DFT results

| Formula | Space group | Theory | Heat of formation [eV per atom] | experiment |
|---|---|---|---|---|
| Ba3Pd2Hg3 | Cmcm | r²SCAN | -0.62 | - |
| hexagonal K2GeF6 | P63mc | r2SCAN+rVV10 | -3.04 | K2GeF6 (P-3m1): formation enthalpy = -2603 kJ/mol, or -2.998 eV per atom (at 298 K, by solution calorimetry) |
| Y3Mg2Cu3 | Cmcm | r²SCAN | -0.17 | - |
| W2Mn3Si | P63/mmc | r²SCAN | -0.14 | - |
| Sc3Hf2Pb3 | P63/mcm | r²SCAN | -0.40 | - |
| TaMn3 | Fm-3m | r²SCAN | 0.07 | - |
| SrCaO2 | P4/mmm | r2SCAN0 | -3.03 | - |
| La2SnO5 | Pnma | r2SCANh | -3.05 | - |
| ScZr4N | C2/c | r²SCAN | -0.67 | - |
| NaPb4S5 | Immm | r2SCAN+rVV10 | -0.73 | - |
| Sc3GaC | Pm-3m | r2SCAN+rVV10 | -0.80 | - |
| Sc6CoSb2 | P-62m | r²SCAN | -0.65 | - |
| ilmenite-type AgSbO3 | - | r2SCANh | -1.14 | - |
| Sc4O | Cmce | GGA-PBEsol | -1.21 | - |
| PdIn3Sn4 | I4/mmm | r2SCAN+rVV10 | 0.07 | - |
| TaMo2O6 | P42/mnm | r²SCAN | -2.39 | - |
| FeZn2 | I4/mmm | r²SCAN | -0.01 | - |
| Hg8Bi | I4/mmm | r2SCAN+rVV10 | 0.05 | - |
| Fe7GaAl4 | P-3m1 | r²SCAN | -0.17 | - |
| rhombohedral Ba2BiSbO6 | - | r2SCANh | -2.23 | - |
| MgAs2O4 | P42/mbc | r²SCAN | -1.82 | - |
| K3SiF7 | P4/mbm | r2SCAN+rVV10 | -3.37 | - |
| La3SbSe2 | Immm | r²SCAN | -2.00 | - |
| Hg2ZnO3 | Cmc21 | r²SCAN | -0.70 | - |
| antiperovskite Mn3PtN | - | r²SCAN | -0.66 | - |
| Fe5Al6 | Immm | r2SCAN+rVV10 | -0.19 | - |
| Ti2Cr3Si | P63/mmc | r²SCAN | -0.22 | - |
| Cs2In7Sb | P-4m2 | r2SCAN+rVV10 | -0.26 | - |
| BiScO3 | R3c | HSE | -2.39 | - |
| In2TeSe4 | C2/m | r2SCAN+rVV10 | -0.47 | - |
| V3Sn | Cmcm | r²SCAN | -0.10 | V3Sn (cubic, Pm-3n): formation enthalpy = -66.9 kJ/mol, or -0.173 eV/atom (298 K) |
| Ag2SbTe3 | Immm | r2SCAN+rVV10 | -0.07 | - |